compound, symmetry, case, functional, remark, result, observed
rhombohedral WNb3C3, R3m, -, PBEsol, -, room-temperature resistivity 36 uOhm cm, -
Ti2NbMo3N6, R3, -, r2SCAN, -, lattice parameter a 4.960 Å; cell parameter along the c axis 16.88 Å; density 7.767 g cm⁻³; mean nearest-neighbour distance 2.144 Å, -
cubic MnRhBi, F-43m, -, r2SCAN, -, cell volume per atom 20 Å³/atom, -
monoclinic Fr2K2BrCl3, Pm, -, HSE06, -, theoretical bandgap energy 5.5 eV, -
hexagonal Sc2Ni2Te, P-6m2, -, PET-OMat-S (machine-learned potential), -, lowest optical phonon frequency at Γ (imaginary shown as negative) 90.15 cm-1, -
rhombohedral silver aluminum disulfide, R-3m, -, PBEsol on HSE06 bands with spin–orbit coupling, -, "mean mobility of electrons over crystal directions at room temperature 214.0 cm² V⁻¹ s⁻¹; electron mobility in the ab plane at room temperature 212.9 cm² V⁻¹ s⁻¹; c-axis component of the electron mobility tensor at room temperature 216.2 cm² V⁻¹ s⁻¹; hole mobility at room temperature averaged over x, y and z 34.57 cm² V⁻¹ s⁻¹; hole mobility perpendicular to the c axis at room temperature 40.03 cm² V⁻¹ s⁻¹; 300 K hole mobility along the crystallographic c axis 23.65 cm² V⁻¹ s⁻¹", -
cubic lithium nitride, Pm-3m, -, LDA, -, cell volume per atom 14 Å³/atom, Li3N (P6/mmm): volume = 11.36 Å³/atom (diffraction)
orthorhombic molybdenum diphosphide, Cmc2_1, +2% biaxial strain in the (100) plane, PET-MAD-S 1.6 (machine-learned potential), -, lowest optical phonon frequency at Γ (imaginary shown as negative) 192.1 cm-1, -
cubic Cs2KMoCl6, Fm-3m, -, PBEsol, -, E_form -1.6 eV/atom, -
trigonal Sr2TeCl2, P-3m1, -, HSEsol, -, "theoretical direct gap E_g,dir 3.960 eV", -
tetragonal Co4Al3Sn, P4/mmm, -, LDA, -, cell volume per atom 12 Å³/atom, -
orthorhombic Ag2HgSnS2Se2, Fmm2, -1.2% biaxial strain in the (001) plane, PET-OMAD-S (machine-learned potential), -, lowest optical phonon frequency at Γ (imaginary shown as negative) 22.40 cm-1, -
tetragonal Al2SbAs, P4/mmm, -, r2SCAN, -, DOS within ~0.4 eV of E_F 0.418 states/eV per atom; frequency of the highest optical mode at Γ in the computed cell 268.7 cm-1, -
orthorhombic Ta6NiPt3, Amm2, -, optB86b-vdW, -, cell volume per atom 17 Å³/atom, -
rhombohedral AlBNAs, R3m, -, MS2, -, m_h* (harmonic average over directions) 0.330 mₑ, -
Ti3Cu2Al3, P3m1, -, revTPSS, -, theoretical bandgap energy 0.0 eV, -
2H-tin(IV) sulfide, P-3m1, -2% uniaxial strain along [1-100], rev-vdW-DF2, -, lowest optical phonon frequency at Γ (imaginary shown as negative) 193.6 cm-1; mean phonon thermal conductivity κ_ph at a temperature of 300 K 10.21 W m⁻¹ K⁻¹; lattice thermal conductivity κ_⊥ (normal to c) at room temperature 14.03 W m⁻¹ K⁻¹; phonon thermal conductivity along the c-axis at room temperature 2.549 W m⁻¹ K⁻¹; direction-averaged lattice contribution to the thermal conductivity at room temperature with every element isotopically pure 10.42 W m⁻¹ K⁻¹, "SnS2 (P-3m1): thermal conductivity = 3.45 W/(m K) (nanostructure, 16 nm, in the basal plane, 295 K, microfabricated thermoelectric measurement platform)"
Zr3NiO, Cmcm, -0.75% biaxial strain in the (010) plane, r2SCAN, -, longest O–X distance (X = first-shell neighbor) 2.295 Å; lattice strain perpendicular to the (010) planes 0.628 %, -
rhombohedral TlErTe2, R-3m, -, HSE06, "not the ground state; doubtful: the run may have ended in a false, metastable or unconverged electronic or spin state", DOS within ~0.2 eV of E_F 1.024 states/eV per atom; spin polarisation near the Fermi level -80.68 %; maximum local spin moment 2.584 μ_B, -
TiCu2Ga, Fm-3m, on the lattice of TiCu2Al, PBEsol+SOC, -, DOS within ~0.2 eV of E_F 0.418 states/eV per atom; Fermi-surface average of v_F 4.954 10⁵ m/s, -
hexagonal chromium diarsenide, P-6m2, -, PBEsol, -, cell volume per atom 17 Å³/atom, -
cubic Cs3LiBr4, Pm-3m, -, LDA, -, Debye temperature (elastic) 132.3 K, -
monoclinic PbN3Cl, P2_1/m, +1.6% uniaxial strain along [001], SevenNet-l3i5 (machine-learned potential), doubtful: it relaxed to a cell whose proportions differ from the given one's by over 8%, cell volume per atom 19 Å³/atom, -
monoclinic Sr4Cd3AgIn4, Pm, -, SevenNet-0 (machine-learned potential), -, transverse elastic wave velocity in the polycrystal 1.371 km s⁻¹; Debye temperature (elastic) 148.4 K, -
Cd7S4Te3, R3m, -, PBEsol, without LO-TO splitting, highest optical phonon frequency at Γ 285 cm-1, -
trigonal HfTi2S6, P-31m, -1.5% biaxial strain in the (0001) plane, r2SCAN+D3(BJ), -, lattice strain perpendicular to the (0001) planes 0.622 %, -
monoclinic Pt2AgAu, P2/m, -1% biaxial strain in the (001) plane, SOGGA, -, cell volume per atom 15 Å³/atom, -
monoclinic MgHfAsP, P2/m, -, LDA (VWN), -, theoretical bandgap energy 0.0 eV, -
tetragonal MgLa2Y, P4mm, -1.6% biaxial strain in the (001) plane, r2SCAN, -, lattice parameter a 3.719 Å; cell parameter along the c axis 9.425 Å; density 4.982 g cm⁻³; mean nearest-neighbour distance 3.435 Å; minimum first-shell coordination distance d_min of Y 3.303 Å; longest Y–X distance (X = first-shell neighbor) 3.719 Å, -
half-Heusler NbIrGe, -, -, evGW0@PBEsol, -, "theoretical direct gap E_g,dir 1.830 eV", -
tetragonal CsSrH2F, P4/mmm, at 1 GPa, LDA, -, theoretical bandgap energy 2.1 eV, -
orthorhombic RuRhPtAl3, Amm2, "+3% biaxial strain in the (001) plane, other dimensions held", PBEsol, -, DOS within ~0.2 eV of E_F 0.245 states/eV per atom; elastic strain energy 34.11 meV/atom; mean in-plane normal stress in the tension-positive convention 12.53 GPa, -